- Al3As2Sb (P3m1): PBEsol+D3 (remark: without LO-TO splitting) highest zone-center phonon frequency 377 cm-1
- Pb4SnS4Se (R3m): DFT-r2SCAN (remark: without LO-TO splitting) highest zone-center phonon frequency 235 cm-1
- wurtzite MgTe, pressure: 2 GPa: DFT-PBEsol (remark: without LO-TO splitting) highest zone-center phonon frequency 277 cm-1
- Ta4NiPd5 (Cmmm): DFT-r2SCAN (remark: without LO-TO splitting) highest zone-center phonon frequency 203 cm-1
- beta-Si3N4 (P6_3/m), [0001]–[11-20] shear strain: +2.25%: DFT-PBEsol (remark: without LO-TO splitting) highest zone-center phonon frequency 1040 cm-1; vs expt.: unstrained Si3N4 (P63/m): highest zone-centre phonon 1047 cm⁻¹ (Raman)
- Ti3Mo2 (R-3m), +2% biaxial (0001) strain at constant perpendicular cell length: DFT-HSE06 (remark: without LO-TO splitting) highest zone-center phonon frequency 258 cm-1
- MnCo2Zn4 (R-3m), in the MnCo2Al4 lattice: MACE-MPA-0 (machine-learned potential) (remark: doubtful: the cells may differ in a second way, such as a distortion that only some of them made, so their differences needn't come from the stated change; without LO-TO splitting) highest zone-center phonon frequency 242 cm-1
- YRhC2 (Amm2), +2% [010] uniaxial strain, lateral dimensions fixed: DFT-r2SCAN (remark: without LO-TO splitting) highest zone-center phonon frequency 1411 cm-1
- Pd2Ni (I4/mmm), [001] axis strained uniaxially by +1%: EAM (force field) (remark: without LO-TO splitting) highest zone-center phonon frequency 225 cm-1
- TiTa3V2N6 (R32): DFT-PBEsol (remark: without LO-TO splitting) highest zone-center phonon frequency 695 cm-1
- MoO3-II, (001) plane strained biaxially by +1.5%: r2SCAN+rVV10 (remark: without LO-TO splitting) highest zone-center phonon frequency 1043 cm-1; vs expt.: unstrained MoO3 (Pnma): highest zone-centre phonon 996 cm⁻¹ (298 K, b_u Mo-O stretch, infrared)
- NiAlP (F-43m): DFT-PBEsol (remark: without LO-TO splitting) highest zone-center phonon frequency 320 cm-1
- hcp In (P6_3/mmc), unrelaxed symmetry: Cmcm: DFT-PBEsol (remark: without LO-TO splitting) highest zone-center phonon frequency 122 cm-1
- TiRh5 (Cmmm): DFT-PBEsol (remark: without LO-TO splitting) highest zone-center phonon frequency 261 cm-1
- CsMgZn3As3 (Pmm2): DFT-r2SCAN (remark: without LO-TO splitting) highest zone-center phonon frequency 312 cm-1
- InGa7Sb8 (R3m): PET-OMat-S+D3(BJ) (machine-learned potential) (remark: without LO-TO splitting) highest zone-center phonon frequency 223 cm-1
- Ga3P2Sb (P3m1): DFT-PBEsol (remark: without LO-TO splitting) highest zone-center phonon frequency 357 cm-1; vs expt.: Ga3P2Sb (alloy, F-43m): highest zone-centre phonon 335 cm⁻¹ (film, Raman scattering)
- CaSrSi (F-43m): DFT-r2SCAN (remark: without LO-TO splitting) highest zone-center phonon frequency 206 cm-1
- Zn5STe4 (I-4): PET-MAD-S 1.6 (machine-learned potential) (remark: without LO-TO splitting) highest zone-center phonon frequency 280 cm-1
- CsLiZnO2 (I-4m2): MACE-MPA-0+D3(BJ) (machine-learned potential) (remark: without LO-TO splitting) highest zone-center phonon frequency 484 cm-1
- chalcopyrite CdSnAs2 (I-42d), (110) plane strained biaxially by +1.6%: MACE-MPA-0+D3(BJ) (machine-learned potential) (remark: without LO-TO splitting) highest zone-center phonon frequency 214 cm-1
- Cu2ZnSiS4 (Pc), +1.5% biaxial strain in the (001) plane, other dimensions held: DFT-r2SCAN (remark: without LO-TO splitting) highest zone-center phonon frequency 493 cm-1
- FeSi (Pm-3m): PET-OMAD-S (machine-learned potential) (remark: without LO-TO splitting) highest zone-center phonon frequency 324 cm-1; vs expt.: FeSi (cubic B20, P213): highest zone-centre phonon 454 cm⁻¹ (single crystal, 4 K, far-infrared reflectivity)
- TaCuGa2 (P4/mmm): DFT-PBEsol (remark: without LO-TO splitting) highest zone-center phonon frequency 240 cm-1